At the GGA-PBEsol level, W2LaSi2C in P4/mmm shows an average volume per atom of 16.0 Å³ per atom. At the GGA-PBEsol level, ZnCu2Mg3 in Cmmm shows an average volume per atom of 15.7 Å³ per atom. As measured, KAuO2 (Pmmm) has a volume of 15.75 Å³/atom (diffraction). At the HSE level, KAuO2 (potassium aurate) in Cmcm shows an average volume per atom of 19.7 Å³ per atom. At the r2SCAN-L level, Pd2AuInSn in P3m1 shows an average volume per atom of 19.9 Å³ per atom. According to PBEsol+D3(BJ), Li2TlAlSe4 in I-4 (-2% biaxial strain in the (001) plane) has an average volume per atom of 23.5 Å³ per atom. According to GGA-PBEsol, Mg3Y6Al2In in Immm has an average volume per atom of 24.6 Å³ per atom. At the GGA-PBEsol level, TaTi3Si8 in C222 shows an average volume per atom of 13.9 Å³ per atom. At the BEEF-vdW level, InSiTe2S in C2 shows an average volume per atom of 30.9 Å³ per atom.